Computed values

## Fe8CoNi (space group P3m1)
EAM (force field) results
volume: 11.7 Å³/atom

## YbPt (space group Pm-3m)
PET-OMat-S (machine-learned potential) results
volume: 20.2 Å³/atom
expt.: YbPt (Pnma): volume = 20.63 Å³/atom (diffraction)

## CoAg2Cu2 (space group I4/mmm), -1% biaxial strain in the (001) plane
LDA results
volume: 12.8 Å³/atom

## Ti4GaC2O (space group P-6m2)
r2SCAN results
volume: 11.7 Å³/atom

## FeGa2 (space group Fddd)
PET-MAD-S 1.6 (machine-learned potential) results
volume: 12.7 Å³/atom

## LuSbO4 (space group I41/amd)
MACE-MPA-0+D3(BJ) (machine-learned potential) results
volume: 14.1 Å³/atom

## Tl4MnSnF12 (space group R-3m), +1% biaxial strain in the (0001) plane
MACE-MPA-0 (machine-learned potential) results
volume: 20.0 Å³/atom

## carbon dioxide (space group P42/mnm), started as P42/mnm
r2SCAN+D3(BJ)-ATM results
volume: 14.1 Å³/atom
expt.: CO2 (Pa-3): volume = 14.82 Å³/atom (150 K, diffraction)

## Mg4TeSeS10 (space group P-1), at 3 GPa
r2SCAN results
volume: 20.1 Å³/atom

## BaSrZnP2 (space group Cmc21)
PBEsol results
volume: 25.9 Å³/atom

## HgWO4 (space group I41/a)
PBEsol results
volume: 12.9 Å³/atom
expt.: HgWO4 (C2/c): volume = 13.47 Å³/atom (295 K, diffraction)

## Ag3Al5 (space group Cm), -2% biaxial strain in the (001) plane
PBEsol results
volume: 15.9 Å³/atom

## CdZnGe2As4 (space group I-4), +0.8% uniaxial strain along [001]
optPBE-vdW results
volume: 25.4 Å³/atom

## ZrCo2Sb2 (space group P-3m1), at 1.5 GPa
AM05 results
volume: 17.5 Å³/atom

## ZnCd3TeSe3 (space group R3m)
PBE0-1/3 results
volume: 28.6 Å³/atom

## SnSSe (space group P63mc), +3% biaxial strain in the (0001) plane
r2SCAN+D3(BJ) results
volume: 25.6 Å³/atom

## Cs2AuRhF6 (space group Fm-3m)
r2SCAN results
volume: 17.6 Å³/atom

## COSe (space group R3m)
r2SCAN+D3(BJ) results
volume: 23.0 Å³/atom

## LaYIr2Zn (space group Pmmn), at 6 GPa
PBEsol results
volume: 19.5 Å³/atom

## TaCl3Br (space group C2/m)
rVV10 results
volume: 25.8 Å³/atom

## GaBN2 (space group P-6m2), at 4 GPa
r2SCAN+D3(BJ) results
volume: 11.4 Å³/atom

## chromium gallium carbide MAX phase
PET-OMat-S (machine-learned potential) results
volume: 11.2 Å³/atom

## Ag2ZnSiS2Te2 (space group Cm)
HSE06 results
volume: 25.2 Å³/atom

## Li2CsAsI6 (space group R-3)
PBE0 results
volume: 42.7 Å³/atom

## Zn4SSe3 (space group Pc)
PBEsol results
volume: 21.6 Å³/atom

## cubic germanium monotelluride (space group Fm-3m), at 2 GPa
r2SCAN+rVV10 results
volume: 25.3 Å³/atom
expt.: GeTe (Fm-3m) at ambient pressure: volume = 27.16 Å³/atom (diffraction)

## SnPbMg2Se2Te2 (space group P3m1)
PBEsol results
volume: 30.8 Å³/atom

## Th2NAsO (space group P2/m)
r2SCAN+rVV10 results
volume: 19.8 Å³/atom

## Ba2MnSe4 (space group Fmmm), -1% uniaxial strain along [100]
PBEsol results
remark: not the ground state
volume: 26.6 Å³/atom

## Hg2Cd6S7Se (space group P3m1), -1% biaxial strain in the (11-20) plane
PET-OMAD-S (machine-learned potential) results
volume: 25.1 Å³/atom

## GeZrO3 (space group R3m)
PBEsol results
remark: doubtful: two programs disagree under PBEsol
volume: 14.2 Å³/atom

## Zr2AuAl3 (space group R-3m)
SOGGA11 results
volume: 18.0 Å³/atom